First-principles data

Ag2CdGeSe2Te2 in C2; DFT-HSE06; theoretical direct band gap 0.80 eV; theoretical energy gap including spin-orbit interaction 0.63 eV
wolframite-type NbO4Sc; DFT-HSE06; theoretical direct band gap 5.20 eV [observed: optical gap = 4.8 eV (from a fit with excitons, not a Tauc plot, at room temperature, by diffuse reflectance, on a powder)]
CaNb2O8Th in C2; DFT-HSE06; theoretical direct band gap 5.50 eV
Zn5TeSe4 in I-4m2; DFT-HSE06; theoretical direct band gap 2.13 eV
Ag2BaS4Sn in I222; DFT-HSE06; theoretical direct band gap 1.94 eV; theoretical energy gap including spin-orbit interaction 1.38 eV [observed: band gap = 1.88 eV (orthorhombic, single crystal)]
AlGa3P4 in I-42m; DFT-r2SCAN; theoretical direct band gap 1.94 eV
orthorhombic LaInO3 in Pnma; r2SCANh; theoretical direct band gap 4.33 eV; theoretical energy gap including spin-orbit interaction 4.33 eV; mass density 7.17 g/cm^3; energy above the convex hull of competing phases -36 meV/atom
CeCu2Se4Tl2 in C2/m; DFT-HSE06; theoretical direct band gap 1.55 eV; mass density 7.16 g/cm^3; energy above the convex hull of competing phases 48 meV/atom
Ag2AlInO4 in P-3m1; DFT-HSE06; theoretical direct band gap 3.06 eV; mass density 6.80 g/cm^3; energy above the convex hull of competing phases 97 meV/atom
CaGe3Se4 in R3m; HSEsol; theoretical direct band gap 0.96 eV; theoretical energy gap including spin-orbit interaction 0.94 eV; mass density 5.05 g/cm^3; energy above the convex hull of competing phases 46 meV/atom
O7Pb3Ti2 in I4/mmm; DFT-HSE06; theoretical direct band gap 3.10 eV
Rb3CuO2 in P41212; DFT-HSE06; theoretical direct band gap 2.92 eV; theoretical energy gap including spin-orbit interaction 2.91 eV; mass density 4.02 g/cm^3; energy above the convex hull of competing phases 8 meV/atom